Q: What does PW91 give for ScInAl4N6 in Cm?
A: The mean electron effective mass is 0.32 m_e.

Task: estimate the rVV10 result for NiCu2Al in F-43m (at 3 gigapascals) (remark: without LO-TO splitting).
Answer: highest zone-center phonon frequency 307 cm-1

Q: What does GGA-PBE give for PdPtCo2O4 in C2/m (uniaxially strained by +3% along [001])?
A: The density of states within about 0.2 eV of the Fermi level is 0.214 states/eV per atom and the uniaxial stress, positive in tension is 7.272 GPa.

Q: What does rev-vdW-DF2 give for Ti2PtS4Se2 in P-3m1?
A: The density is 5.347 g/cm³, the mean distance to the nearest neighbour is 2.444 Å, the lattice constant a is 3.494 Å, the lattice constant c is 16.95 Å and the mean distance from the Ti site to its 6 nearest neighbours is 2.500 Å.

Q: What does DFT-LDA give for SnSSe in C2?
A: The volume is 24.0 Å³/atom.

Task: estimate the PET-MAD-S 1.6 (machine-learned potential) result for hcp Ti (ε_biax = +2.4% in the (0001) plane).
Answer: volume 18.0 Å³/atom
Measurements on unstrained Ti (P63/mmc) find a volume of 17.66 Å³/atom (diffraction).

Task: estimate the GGA-PBE result for L10 NiZn (under biaxial strain of -2.4% in the (001) plane, other dimensions fixed) (remark: without LO-TO splitting).
Answer: highest zone-center phonon frequency 275 cm-1

Q: What does GGA-PBE give for ordered YGaAl0.5In0.5N3 in P1 (P1-type order, 43% pairs of dissimilar atoms)?
A: The calculated band gap is 2.10 eV.

Task: estimate the GGA-PBEsol result for Al3As2Sb in P3m1.
Answer: hole mass (harmonic mean over directions) 0.227 m_e, shear modulus (Hill average) 34.93 GPa, Young's modulus (Hill average) 88.76 GPa, elastic constant C11 116.8 GPa and elastic constant C12 40.48 GPa

Task: estimate the SevenNet-0 (machine-learned potential) result for HfNbN2 in P-6m2 (uniaxially strained by +1% along [11-20]).
Answer: energy relative to the unstrained cell 0.702 meV/atom and uniaxial stress, positive in tension 2.051 GPa

Task: estimate the PET-OMat-S (machine-learned potential) result for ordered Hf0.25Zr0.75N in Cmmm.
Answer: lowest optical phonon at the zone centre (negative if imaginary) 122.9 cm⁻¹

Task: estimate the SevenNet-0 (machine-learned potential) result for Fe2Co3Pt7Cu2 in P4mm (remark: without LO-TO splitting).
Answer: highest zone-center phonon frequency 244 cm-1

Task: estimate the PET-OMat-S (machine-learned potential) result for WMoO6 in Pmm2 (+3% uniaxial strain along [100]).
Answer: volume 14.6 Å³/atom

Task: estimate the GGA-PBE result for Fe4Ta2O9 in P-3c1.
Answer: volume 11.2 Å³/atom

Q: What does SCAN give for CuAuNiGa in F-43m?
A: The calculated band gap is 0.00 eV.

Q: What does GGA-PBE give for Pb2FeNbO6 in P4/mmm (remark: not the ground state)?
A: The volume is 13.0 Å³/atom.